orthorhombic TaW3Mo in #42 by DFT (r2SCAN) → mean atomic volume 16.2 A^3/atom
Hf2CuGa2 in P4/mbm by PET-OMAD-S (machine-learned potential) → mean atomic volume 16.8 A^3/atom
zinc-blende manganese telluride by DFT (r2SCAN) → mean atomic volume 32.5 A^3/atom; vs experiment: MnTe (P63/mmc): volume 24.89 Å³/atom (diffraction)
MnP-type zirconium monotelluride by SevenNet-0 (machine-learned potential) → mean atomic volume 24.8 A^3/atom; vs experiment: volume 24.20 Å³/atom (293 K, diffraction)
CsKTeCl4I2 in I-4m2 by DFT (r2SCAN) → mean atomic volume 36.3 A^3/atom
tetragonal Pt3Si in #140 by hybrid DFT (HSE06) → mean atomic volume 14.6 A^3/atom
tetragonal Rb4OBr2 in #139 by optPBE-vdW → mean atomic volume 37.2 A^3/atom; vs experiment: volume 36.52 Å³/atom (diffraction)
Si4As3NO2 in P1 by DFT (r2SCAN) → mean atomic volume 18.0 A^3/atom
trigonal RbLiSnBr6 in #149 by AM05 → mean atomic volume 36.9 A^3/atom
monoclinic Na2Cd2PBi in #8 by DFT (r2SCAN) → mean atomic volume 25.6 A^3/atom
monoclinic Zn2SnSe3S in #8 by DFT (r2SCAN) → mean atomic volume 24.7 A^3/atom
Ga6P5Sb in Cm by DFT (PBEsol) → mean atomic volume 21.4 A^3/atom
tetragonal MnCoNi2Al4 in #123 by DFT (PBEsol) → mean atomic volume 11.7 A^3/atom
orthorhombic Rb3Na6Sb2AsO12 in #23 by MACE-MPA-0 (machine-learned potential) → mean atomic volume 17.5 A^3/atom
HfZrO in P2/m by hybrid DFT (HSE06) → mean atomic volume 15.5 A^3/atom
TiPt in Pnma by EAM (force field) (remark: doubtful: it relaxed to a cell whose proportions differ from the given one's by over 8%) → mean atomic volume 16.2 A^3/atom; vs experiment: TiPt (Pm-3m): volume 16.26 Å³/atom (diffraction)
triclinic Rb2Bi2O5 in #1 by DFT (r2SCAN) (remark: doubtful: a reported test of magnetic order or of stability may not show what is said of it) → mean atomic volume 20.8 A^3/atom
orthorhombic CaCoO2 in #65 by PET-OMat-S (machine-learned potential) → mean atomic volume 12.4 A^3/atom
hexagonal BaAg4Zn in #187 by DFT (r2SCAN) → mean atomic volume 22.2 A^3/atom
tetragonal ThAsS in #129 by r2SCAN+D4 → mean atomic volume 22.4 A^3/atom
Sr2SI2 in C2/m by PET-OMAD-S+D3(BJ) (machine-learned potential) → mean atomic volume 33.5 A^3/atom
tetragonal Cs3InBr4 in #139 by r2SCAN-L → mean atomic volume 45.0 A^3/atom
Zr2TiNi in P4mm by AM05 → mean atomic volume 17.5 A^3/atom
trigonal BeZn2Se3 in #156 by PBE0+SOC → mean atomic volume 21.1 A^3/atom
monoclinic Sb2Te2O7 in #12 by DFT (r2SCAN) → mean atomic volume 16.5 A^3/atom
orthorhombic La5AuSn2 in #55 by CHGNet 0.3.0 (machine-learned potential) → mean atomic volume 33.6 A^3/atom
monoclinic Ag2CuAsSe4 in #5 by DFT (PBEsol) → mean atomic volume 23.7 A^3/atom
triclinic Zn2Cd4S5Se in #1 by r2SCAN+D3(BJ)-ATM → mean atomic volume 23.5 A^3/atom
tetragonal Sc2In3 in #83 by DFT (r2SCAN) → mean atomic volume 22.6 A^3/atom
tetragonal Sc2LiGa2 in #127 by hybrid DFT (HSE06) → mean atomic volume 19.3 A^3/atom
monoclinic GaAl3As2Sb2 in #8 by DFT (PBEsol) → mean atomic volume 25.8 A^3/atom
monoclinic Na2HOBr in #11 by hybrid DFT (HSE06) → mean atomic volume 17.0 A^3/atom